Formula & Space group & System & Theory & Result & experiment \\
\hline
SrMg$_{2}$Bi$_{2}$ & P$\bar{3}$m1 & (10$\bar{1}$0) surface plane, top layer half a plane of Sr, then MgBi, from the bulk band edges & HSE06 hybrid DFT & conduction band minimum below the vacuum level 2.1 eV & - \\
Cu$_{2}$ZnSnSe$_{4}$ & I$\bar{4}$2m & missing tin atom & r2SCAN with HSE06 band edges & number of unpaired electrons per defect of charge +2 0.00; number of unpaired electrons per defect of charge +1 1; number of unpaired electrons per defect of charge 0 0.00; number of unpaired electrons per defect of charge -2 0.00 & - \\
hexagonal perovskite Ba$_{5}$Ta$_{4}$O$_{15}$ & - & (0001) surface plane, top layer Ba, then 3 O & r2SCAN meta-GGA & displacement of surface barium atoms away from the middle of the slab -0.24 angstrom & - \\
hulsite (Fe$_{3}$O$_{2}$(BO$_{3}$)) & - & - & r2SCAN+U & volume 10 Å3/atom & volume = 9.95 Å³/atom (diffraction) \\